* Sb6SSe3Te5 (P1, triclinic): r2SCAN+rVV10 computed width of the largest electronic gap close to EF 0.257 eV, computed highest occupied to lowest unoccupied eigenvalue gap 0.257 eV
* Ca4O3F2 (C2/m, monoclinic), N on the O site (6-fold site), 1 in 9: DD-r2SCANH computed width of the largest electronic gap close to EF 4.734 eV, computed highest occupied to lowest unoccupied eigenvalue gap 4.734 eV, net magnetic moment of the simulation cell (spin only) 1 μB, highest spin moment of any atom 0.836 μB
* Rb2CaZn2S4 (C2/m, monoclinic), neutral missing S atom (3-fold site), 36-atom cell: HSE06 computed width of the largest electronic gap close to EF 2.498 eV, computed highest occupied to lowest unoccupied eigenvalue gap 2.498 eV
* InSiTe3 (P-31m), Cu substituting for In, 1 in 6: r²SCAN computed width of the largest electronic gap close to EF 0.349 eV, computed highest occupied to lowest unoccupied eigenvalue gap 0.000 eV
* rhombohedral double perovskite La2MnNiO6: DD-r2SCANH computed width of the largest electronic gap close to EF 2.483 eV, computed highest occupied to lowest unoccupied eigenvalue gap 2.483 eV, highest spin moment of any atom 2.832 μB; vs observed: La2MnNiO6 (P21/c): band gap 1.4 eV; La2MnNiO6 (double perovskite): ordered moment 3 μB (ceramic, for Mn, neutron diffraction)
* CsBeBr3 (R3m, rhombohedral), neutral Cu interstitial defect, 35-atom cell: HSE06 computed width of the largest electronic gap close to EF 2.667 eV, computed highest occupied to lowest unoccupied eigenvalue gap 1.464 eV, net magnetic moment of the simulation cell (spin only) 1 μB, highest spin moment of any atom 0.172 μB
* MgY2SiO6 (R-3, rhombohedral), neutral missing Si atom, 40-atom cell: TASK computed width of the largest electronic gap close to EF 5.814 eV, computed highest occupied to lowest unoccupied eigenvalue gap 0.000 eV
* Sr2SnO4 (Cmce), Ag substituting for Sr, 1 in 8: HISS computed width of the largest electronic gap close to EF 2.528 eV, computed highest occupied to lowest unoccupied eigenvalue gap 2.333 eV, net magnetic moment of the simulation cell (spin only) 1 μB, highest spin moment of any atom 0.449 μB; vs observed: undoped Sr2SnO4 (Cmce): optical gap 4.6 eV (roughly, at an unstated temperature, by optical absorption)
* CsSbF4 (C2), O substituting for F (1-fold site), 1 in 16: WC computed width of the largest electronic gap close to EF 2.705 eV, computed highest occupied to lowest unoccupied eigenvalue gap 0.692 eV
* Ag2SbAlTe4 (I-4, tetragonal): HSE06 computed width of the largest electronic gap close to EF 1.209 eV, computed highest occupied to lowest unoccupied eigenvalue gap 1.209 eV
* Pb3SnSe4 (Pmn2_1, orthorhombic), neutral missing Se atom (site 3 of 3), 32-atom cell: r²SCAN computed width of the largest electronic gap close to EF 0.436 eV, computed highest occupied to lowest unoccupied eigenvalue gap 0.436 eV
* ZnN4H8Cl2 (C2/m, monoclinic): RS-DDH computed width of the largest electronic gap close to EF 7.843 eV, computed highest occupied to lowest unoccupied eigenvalue gap 7.843 eV
* GaAl6BN8 (F-43m): PBE0 computed width of the largest electronic gap close to EF 5.182 eV, computed highest occupied to lowest unoccupied eigenvalue gap 5.182 eV
* GaSeS (P1, triclinic): vdW-DF2 computed width of the largest electronic gap close to EF 0.743 eV, computed highest occupied to lowest unoccupied eigenvalue gap 0.743 eV
* thortveitite-type Sc2Ge2O7 (C2/m, monoclinic), Sn on the Sc site, 1 in 6: revPBE0 computed width of the largest electronic gap close to EF 2.904 eV, computed highest occupied to lowest unoccupied eigenvalue gap 1.783 eV, net magnetic moment of the simulation cell (spin only) 1 μB, highest spin moment of any atom 0.252 μB
* Li2BaAs2 (I4/mmm, tetragonal): HSE06 computed width of the largest electronic gap close to EF 0.625 eV, computed highest occupied to lowest unoccupied eigenvalue gap 0.625 eV
* TlIO4 (I4_1/a, tetragonal), neutral missing O atom, 24-atom cell: GAM computed width of the largest electronic gap close to EF 1.814 eV, computed highest occupied to lowest unoccupied eigenvalue gap 1.814 eV
* Al4NP3 (Amm2, orthorhombic), neutral missing P atom (site 1 of 2), 32-atom cell: HSE06 computed width of the largest electronic gap close to EF 0.553 eV, computed highest occupied to lowest unoccupied eigenvalue gap 0.000 eV
* SrAl2Te4 (P4/nbm, tetragonal), Mg on the Al site (site 2 of 2), 1 in 8: HSE06 computed width of the largest electronic gap close to EF 2.348 eV, computed highest occupied to lowest unoccupied eigenvalue gap 0.000 eV
* PdAgO2 (P2/m, monoclinic): M08-HX computed width of the largest electronic gap close to EF 4.079 eV, computed highest occupied to lowest unoccupied eigenvalue gap 4.079 eV
* TiAgF6 (P-1, triclinic), neutral Cu interstitial defect, 32-atom cell: r²SCAN computed width of the largest electronic gap close to EF 1.673 eV, computed highest occupied to lowest unoccupied eigenvalue gap 0.000 eV
* Sr3VSi2O8 (P-3m1, trigonal), As on the Si site, 1 in 6: DD-RSH-CAM (remark: doubtful) computed width of the largest electronic gap close to EF 2.644 eV
* HfTeHI (R3m): rVV10 computed width of the largest electronic gap close to EF 1.354 eV, computed highest occupied to lowest unoccupied eigenvalue gap 1.354 eV
* NaPSe3 (P-1, triclinic), neutral missing Se atom (site 2 of 3), 30-atom cell: r²SCAN computed width of the largest electronic gap close to EF 1.331 eV, computed highest occupied to lowest unoccupied eigenvalue gap 1.331 eV
* ordered In0.75Al0.25P0.75As0.25 (R3m, rhombohedral): r2SCAN+rVV10 computed width of the largest electronic gap close to EF 1.101 eV, computed highest occupied to lowest unoccupied eigenvalue gap 1.101 eV
* BaMnP2Se8 (P-3, trigonal), Si on the P site, 1 in 6: HSE06 (remark: doubtful) computed width of the largest electronic gap close to EF 0.464 eV
* InAl2N3 (Imm2, orthorhombic), neutral H interstitial defect, 54-atom cell: HSE06 computed width of the largest electronic gap close to EF 2.759 eV, computed highest occupied to lowest unoccupied eigenvalue gap 0.000 eV
* Ba4Sr2O5N (C2), close pair: HSE06 (remark: doubtful: the run may have ended in a false, metastable or unconverged electronic or spin state) computed width of the largest electronic gap close to EF 0.353 eV, computed highest occupied to lowest unoccupied eigenvalue gap 0.000 eV
* Fr2AgGaF6 (Fm-3m, cubic), neutral missing F atom, 30-atom cell: B3PW91 computed width of the largest electronic gap close to EF 3.058 eV, computed highest occupied to lowest unoccupied eigenvalue gap 0.000 eV
* monoclinic InVO4 (C2/m, monoclinic), Zr on the In site (site 2 of 2), 1 in 4: RS-DDH computed width of the largest electronic gap close to EF 3.059 eV, computed highest occupied to lowest unoccupied eigenvalue gap 0.834 eV, net magnetic moment of the simulation cell (spin only) 1 μB, highest spin moment of any atom 0.416 μB
* ordered Y3Sc0.5In0.5N4 (P2/m, monoclinic), neutral In-on-Y antisite defect (site 3 of 4), 32-atom cell: LMBJ computed width of the largest electronic gap close to EF 1.729 eV, computed highest occupied to lowest unoccupied eigenvalue gap 1.729 eV
* BaGeAs2O8 (C2/m, monoclinic): evGW@r2SCAN computed width of the largest electronic gap close to EF 6.818 eV, computed highest occupied to lowest unoccupied eigenvalue gap 6.818 eV